rev-vdW-DF2 predicts that PbGe3Se4 in Pm has a V/N of 24.9 Å3/atom.

HSE06@PBE gives ordered RbGeCl1.5I1.5 in Pmmm a calculated bandgap energy of 0.82 eV.

AM05 predicts that Ni2Bi3 in P-3m1 (remark: doubtful: it includes the strain energy of another functional's geometry) has an E_form of 0.15 eV per atom.

GGA-PBEsol gives LiPd2Sn in Fm-3m a cell length a of 6.253 Å, a mass density of 9.197 g/cm3 and an average distance from each atom to its closest neighbor of 2.708 Å. When it is measured, a = 6.264 Å (diffraction).